DFT results

| crystal | observed | theory | atomic volume [Å3/atom] |
|---|---|---|---|
| α-Si₃N₄ | volume 10.49 Å³/atom (diffraction) | GFN1-xTB (tight binding) | 11 |